Computed values

At the DFT-LDA level, MgSnTe₂ (magnesium tin telluride) [R3̄m, no. 166] (external pressure of 1.5 GPa) shows a theoretical band gap of 0.0 eV. According to r²SCAN+D3(BJ)+SOC, CN₂Nb₂Zr [I4/mmm, no. 139] has a theoretical band gap of 0.0 eV. At the rev-vdW-DF2 level, Ga₂S₂Te [R3m, no. 160] (using the Sb₂S₂Te cell parameters) shows a theoretical band gap of 0.0 eV. According to HSE12, NiAs-type MgSe ((0001)-plane biaxial strain: +3%) has a theoretical band gap of 3.1 eV. Experiment gives unstrained MgSe (zinc blende, F-43m) a band gap of 4.05 eV (300 K). At the DFT (r2SCAN) level, Cd₂HgMgS₂Se₂ [Pm, no. 6] shows a theoretical band gap of 1.1 eV. At the GW (G0W0@r²SCAN) level, cubic BaF₂ ((110)-plane biaxial strain: -1.6%) shows a theoretical band gap of 9.9 eV. In the lab, unstrained BaF2 (Fm-3m) shows a band gap of 10.6 eV. At the HSEsol level, Hg₄SSe₃ [R3m, no. 160] shows a theoretical band gap of 0.0 eV. According to DFT (PBEsol), CsAgHfF₆ (cesium silver hafnium fluoride) [P312, no. 149] (+2.25% shear, axes [11̄00] and [112̄0]) has a theoretical band gap of 3.3 eV. At the DD-r²SCANH level, Cu₂Ga₂GeO₆ [C2/m, no. 12] (external pressure of 9 GPa) shows a theoretical band gap of 3.6 eV. According to hybrid DFT (HSE06), CoIn₂PdTi₂Zn₂ [P4̄m2, no. 115] has a theoretical band gap of 0.0 eV. At the hybrid DFT (HSE06) level, YSeF [P4/nmm] shows a theoretical band gap of 1.9 eV. According to hybrid DFT (HSE06), S₃SeSn₄ [Cm, no. 8] has a theoretical band gap of 0.7 eV. Experiment gives SnS0.75Se0.25 (alloy, orthorhombic, Pnma) a smallest direct gap of 1.2 eV (film, UV-Vis transmission).